We ran DFT (PBEsol) on Ge5SiN8 (space group Pm) (-2.4% biaxial strain in the (001) plane) and found that its lattice constant a is 7.782 Å, its lattice constant b is 2.981 Å, its lattice constant c is 8.056 Å, its density is 5.103 g/cm³, its mean distance to the nearest neighbour is 1.791 Å and its shortest distance from N to its first shell of neighbours is 1.736 Å.

When ZrCoBi (F-43m) is measured, a = 6.174 Å (polycrystal, X-ray diffraction). We ran DFT (PBE) on half-Heusler ZrCoBi and found that its lattice constant a is 6.219 Å, its density is 9.919 g/cm³ and its mean distance to the nearest neighbour is 2.693 Å.

In experiments on unstrained AlCu (η, C2/m), the density is 5.31 g/cm³. When AlCu (space group P-6m2) (+2% uniaxial strain along [1-100]) is calculated with DFT (PBEsol), the lattice constant a is 2.795 Å, the lattice constant c is 4.029 Å, the density is 5.596 g/cm³, the mean distance to the nearest neighbour is 2.570 Å, the shortest distance from Al to its first shell of neighbours is 2.570 Å and the longest distance from Al to its first shell of neighbours is 2.795 Å.

When Rb2SrPbBr6 (space group P21/c) is calculated with DFT (PBE), the lattice constant a is 11.63 Å, the lattice constant b is 8.093 Å, the lattice constant c is 8.490 Å, the density is 3.927 g/cm³, the mean distance to the nearest neighbour is 3.140 Å and the β of the conventional cell is 90.48 °.

When ZrW$_{2}$TiSi$_{4}$ (space group Pmm2) (at p = 4 GPa) is calculated with r2SCAN meta-GGA, the lattice constant a is 3.178 Å, the lattice constant b is 7.810 Å, the lattice constant c is 4.907 Å, the density is 8.442 g/cm³ and the mean distance to the nearest neighbour is 2.569 Å.

When Ni$_{4}$As$_{3}$Bi (space group Pmm2) (uniaxial [100] strain of -1%) is calculated with DFT (PBE), the lattice constant a is 3.720 Å, the lattice constant b is 5.146 Å, the lattice constant c is 6.649 Å, the density is 8.721 g/cm³, the mean distance to the nearest neighbour is 2.457 Å and the shortest distance from As to its first shell of neighbours is 2.400 Å.

When ZrTiSi2 (space group Pmc21) is calculated with DFT (PBE), the lattice constant a is 3.729 Å, the lattice constant b is 5.179 Å, the lattice constant c is 6.810 Å, the density is 4.930 g/cm³ and the mean distance to the nearest neighbour is 2.550 Å.

When Be2CrO4 (space group Pbam) is calculated with PBE+U, the lattice constant a is 4.548 Å, the lattice constant b is 10.33 Å and the lattice constant c is 2.812 Å.